| Compound | Symmetry | Case | Method | Remark | Result | observed |
|---|---|---|---|---|---|---|
| tetragonal ZrTi2C3(110) slab | I4/mmm, #139 | 8.9 Å thick layer | GGA-PBEsol | - | calculated energy band gap 0.00 eV | - |
| orthorhombic HfPdSi | Pnma, #62 | neutral interstitial Pd, cell size N_atoms = 24 | HSE06 hybrid DFT | - | calculated ε(lowest unoccupied) − ε(highest occupied) 0.000 eV | - |
| Co2AgAl3 | P4/mmm | (110) surface, 6.0 Å film | SevenNet-l3i5 (machine-learned potential) | - | E_surf 1.36 J m⁻² | - |
| Na2ThF6 | P321 | - | HSE06 hybrid DFT | - | calculated largest eigenvalue gap in the neighborhood of the Fermi level 9.068 eV; calculated ε(lowest unoccupied) − ε(highest occupied) 9.068 eV | - |
| Bi2Se2Te | Immm | - | HSE12s | - | calculated energy band gap 0.83 eV | Bi2Se2Te (alloy, R-3m): band gap = 0.25 eV (ARPES at 10-80 K) |
| cubic LaAuCu4 | F-43m, #216 | - | vdW-DF-C09 | - | electronic density of states near the Fermi level (within about 0.4 eV) 0.452 states/eV per atom | - |
| cubic V3Ru | Fm-3m, #225 | neutral Ru vacancy, ruthenium-rich, 32 atoms/cell | r2SCAN+SOC | - | E_f 4.85 eV | - |
| orthorhombic CdPtRh2O6 | Cmmm, #65 | neutral Rh vacancy, pure-element reservoirs, 30-atom supercell | optB88-vdW | doubtful: it includes the strain energy of another functional's geometry | E_f 4.87 eV | - |
| cubic PtCu3(111) slab | Pm-3m, #221 | 6.4 Å thick layer | r2SCAN meta-GGA | doubtful | E_vac − E_F 5.04 eV | - |
| tetragonal MgCo2Sn | P4/mmm, #123 | - | GGA-PBEsol | - | electronic density of states near the Fermi level (within about 0.4 eV) 0.693 states/eV per atom | - |
| tetragonal BaAu2InSn(110) slab | P4/nmm, #129 | 9.8 Å thick layer | HSE06 hybrid DFT | - | electronic density of states near the Fermi level (within about 0.2 eV) 0.366 states/eV per atom | - |
| tetragonal La4AsTe7 | P-4m2, #115 | neutral Te vacancy (site 3 of 5), cell size N_atoms = 24 | EV93 | doubtful | electronic density of states near the Fermi level (within about 0.4 eV) 0.165 states/eV per atom | - |
| monoclinic TaSn3S4Se4 | Pm, #6 | - | HISS | - | electronic density of states near the Fermi level (within about 0.4 eV) 0.178 states/eV per atom | - |
| orthorhombic BaCd2 | Imma, #74 | - | GGA-PBEsol | - | calculated energy band gap 0.00 eV | - |
| scheelite-type CaMoO4 | I41/a | (001) surface, 5.7 Å film | r2SCAN meta-GGA | - | EA 3.63 eV | - |
| rhombohedral ScHf2Rh4Zn | R-3m, #166 | - | GGA-PBEsol | without LO-TO splitting | top zone-centre optical mode 261 cm-1 | - |